Simulation summary

Calculations on Cu2RbKO3 [No. 166] (on the lattice of KRbSn2O3) with GGA-PBE yield a computed band gap of 0.00 eV. With PET-OMat-S+D3(BJ) (machine-learned potential), we obtain for CdHgSe2 [P3m1] a bulk elastic modulus of 49 GPa. With PBE+D3(BJ), we obtain for Bi2Te3 [No. 166] (-1% biaxial strain in the (0001) plane) a CBM effective mass of 0.09 m0. When unstrained Bi2Te3 (tetradymite, R-3m) is measured, the electron mass is 0.58 m_e (density-of-states). Calculations on Al6WNb [No. 123] (at 16 GPa) with r2SCAN+SOC yield an atomic volume of 14.0 Å^3/atom. Calculations on TiHfN2 [No. 129] with GGA-PBE yield a formation enthalpy of -1.66 eV atom⁻¹. With GGA-PBE, we obtain for Ni3Nb [No. 59] a density of states within about 0.2 eV of the Fermi energy of 0.647 states/eV per atom. Calculations on Al with r²SCAN yield a second-order elastic constant C44 of 50.32 GPa, a Hill-averaged Poisson ratio of 0.290, a longitudinal wave velocity of the polycrystalline aggregate of 7.391 km/s, a polycrystalline shear wave velocity of 4.022 km/s and an elastic Debye temperature θ_D of 531.6 K. When it is measured, the C44 is 28.2 GPa (fcc, single crystal), the Poisson's ratio is 0.345 (isotropic), the longitudinal speed of sound is 6420 m/s (298 K, rolled), the transverse speed of sound is 3.04 km/s (approximate) and the Debye temperature is 395 K (approximate value). Calculations on SnSi5C6 [Cm] (-2.4% biaxial strain in the (001) plane) with GGA-PBEsol yield a computed band gap of 1.72 eV. Calculations on AlCuAg2 [No. 10] with EAM (force field) (remark: doubtful) yield an atomic volume of 15.9 Å^3/atom. Calculations on GeSiO4 [No. 20] (-1% uniaxial strain along [001]) with GGA-PBE yield a CBM effective mass of 0.52 m0. With GGA-PBEsol, we obtain for AgLiCl2 [No. 123] a hole effective mass m_h* harmonically averaged over directions of 0.581 m0, a Voigt–Reuss–Hill shear modulus of 13.14 GPa, an E_Hill of 36.04 GPa, a second-order elastic constant C11 of 63.70 GPa and a second-order elastic constant C12 of 41.46 GPa. Calculations on Pb2TiSnO6 [Pmm2] (+1% biaxial strain in the (001) plane) with GGA-PBE yield a strain-induced change in total energy of 1.345 meV/atom and an average in-plane normal stress (+ tensile, − compressive) of 1.703 GPa. With GGA-PBEsol, we obtain for SnTi3O8 [No. 71] an average high-frequency dielectric constant of 6.818 and a zero-frequency electronic refractive index (directional average) of 2.611. With rev-vdW-DF2, we obtain for shandite-type Ni3Sn2S2 [R-3m] (at 20 GPa) an atomic volume of 14.3 Å^3/atom. Experimentally, Ni3Sn2S2 (R-3m) at ambient pressure has a volume of 16.25 Å³/atom (diffraction). With MS2, we obtain for InP an atomic volume of 25.6 Å^3/atom. Experimentally, it has a volume of 25.27 Å³/atom (diffraction). Calculations on a 2D sheet of In8Te2Se5S (-3% uniaxial strain in its plane, at right angles to a shortest lattice vector) with MACE-MPA-0 (machine-learned potential) yield a strain-induced change in total energy of 4.717 meV/atom and an in-plane uniaxial stress (+ tensile, − compressive) of -1.351 N/m.